DFT results

Calculations on BeZnCdTe3 (space group Cc) with DFT-HSE06 yield a calculated band-gap energy of 2.49 eV.

With PBE+D3(BJ), we obtain for an ultrathin sheet of Ga3Te2Se (space group Cm) (2 layers) a calculated band-gap energy of 1.21 eV. In the lab, Ga3Te2Se (alloy, C2/m) shows a band gap of 1.78 eV (nanostructure, room-temperature photoluminescence).

Calculations on GePb2SiC3Sn (space group P1) with PET-OMAD-S (machine-learned potential) yield a cell volume per atom of 17.9 Å³/atom.

With DFT-PBEsol, we obtain for ordered Cd0.25Mg0.75Te (space group Pm) a mean bond length at the Mg site for 4-fold coordination of 2.788 Å.

With DFT-PBE, we obtain for the (100) surface of Fe2GeSi (space group P21) (13.7 Å film) a mean nearest-neighbour distance of 2.346 Å, a film thickness measured between the outermost atomic centers of 12.62 Å and a shortest interatomic distance of 2.306 Å.

Calculations on ordered GeS0.5Te0.5 (space group Cm) with TPSS (remark: doubtful: it includes the strain energy of another functional's geometry) yield a formation enthalpy of -0.15 eV/atom.

With DFT-PBE, we obtain for Tl3AsSe3 (space group R3m) a formation enthalpy of -0.32 eV/atom.

Calculations on an As-for-S substitution (As_S) in Pt2SSe2Te (space group P3m1) (1 in 4) with rev-vdW-DF2 yield a substitution energy of 0.31 eV.

With rev-vdW-DF2, we obtain for a sheet of 3R-NbS2 (space group R3m) (2 layers) a N(E) within ~0.2 eV of EF of 0.883 states/eV per atom.

Calculations on the (11-20) surface of InGaZnO4 (space group R3m) (4.9 Å film) with DFT (LDA) yield a calculated band-gap energy of 1.12 eV. Experiment gives bulk InGaZnO4 (R-3m) a band gap of 3.27 eV (powder, optical gap).

Calculations on the (11-20) MgZn2Se3 surface (space group P3m1) (8.1 Å film) with DFT-r2SCAN yield an ionization potential (IP) of 6.14 eV.

Calculations on InS (space group P63/mmc) with r2SCAN+D4 yield a calculated band-gap energy of 1.19 eV. In experiments on InS (β, orthorhombic, Pnnm), the band gap is 2.07 eV (indirect).

With WC, we obtain for a Hf-for-Nb substitution (Hf_Nb) (next to 6 C) in Nb2W3C2N3 (space group P3m1) (25% Hf) a N(E) within ~0.4 eV of EF of 0.283 states/eV per atom.

With rVV10, we obtain for an ultrathin sheet of GeSb2SeTe3 (space group R3m) (1 layer) a mean nearest-neighbour distance of 2.964 Å, a thickness between the outermost atoms of 11.25 Å and a lattice constant a of 4.242 Å.

Calculations on a neutral Ag vacancy (site 1 of 4) in AgAl (space group P3m1) (32-atom cell, Ag-rich) with DFT-PBEsol yield a defect formation energy of 0.98 eV.

Calculations on NiAs-type CrTe with DFT-PBE yield a net spin moment of 1.92 μ_B/atom. In the lab, it shows a saturation moment per atom of 1.25 μB (0 K).

Calculations on the (010) Fe3CoNi2 surface (space group C2/m) (7.2 Å film) with DFT-r2SCAN yield a N(E) within ~0.2 eV of EF of 0.855 states/eV per atom, a spin polarization around the Fermi energy of -69.47 % and a largest atomic spin magnetic moment of 3.171 μB.

With PBE+D3(BJ), we obtain for an ultrathin sheet of Bi2Sb2SeTe5 (space group Pm) (3 layers) a calculated smallest valence-to-conduction band gap at the same k-point of 0.319 eV.

With DFT-PBE, we obtain for the (010) Si2CGe surface (space group Cm) (8.6 Å film) a surface energy of 0.92 J/m2.

Calculations on a neutral Be vacancy (V_Be) (14-fold site) in tetragonal Be12Ti (52-atom cell) with DFT-PBE yield a N(E) within ~0.4 eV of EF of 0.229 states/eV per atom.

Calculations on a C-for-B substitution (C_B) in RuB2-type OsB2 (12.5% C) with DFT-PBE yield a N(E) within ~0.4 eV of EF of 0.256 states/eV per atom.

With PET-OMat-S (machine-learned potential), we obtain for Sr2SbVO6 (space group Pm) a bulk modulus B of 70 GPa.

With PBEsol+D3, we obtain for B2 CsBr a cell volume per atom of 38.1 Å³/atom.

With DFT-PBE, we obtain for the (001) rock-salt ZrN surface (space group Fm-3m) (4.6 Å film) a N(E) within ~0.2 eV of EF of 0.492 states/eV per atom.

With DFT-PBEsol, we obtain for Ga5AlN3P3 (space group P3m1) a lattice constant a of 3.495 Å and a c of 17.34 Å.

Calculations on CsRbH4P2O8 (space group Pm) with DFT-PBE yield a mean bond length at the Cs site for 17-fold coordination of 3.357 Å and a mean bond length at the Rb site for 17-fold coordination of 3.367 Å.

Calculations on Ni substituting for Ag in AuAgSb (space group P4/nmm) (1 in 8) with DFT-PBEsol yield a N(E) within ~0.4 eV of EF of 0.347 states/eV per atom.

With DFT-PBEsol, we obtain for the (100) Co3Cu surface (space group I4/mmm) (5.2 Å film) a N(E) within ~0.2 eV of EF of 1.390 states/eV per atom, a spin polarization around the Fermi energy of -75.46 % and a largest atomic spin magnetic moment of 1.792 μB.

With PBE0+D3(BJ), we obtain for the (100) Hf2N2O surface (space group C2/m) (4.4 Å film) an ionization potential (IP) of 5.69 eV.

With WC, we obtain for the (111) cubic BaF2 surface (space group Fm-3m) (14.5 Å film) an ionization potential (IP) of 6.95 eV.

With DFT-PBEsol, we obtain for HgZnSTe (space group P3m1) a lattice constant a of 4.228 Å and a c of 13.78 Å.

Calculations on a neutral Sr-on-Ba antisite in BaSrF4 (space group R-3m) (24-atom cell, from the pure elements) with DFT-PBE yield a defect formation energy of -0.14 eV.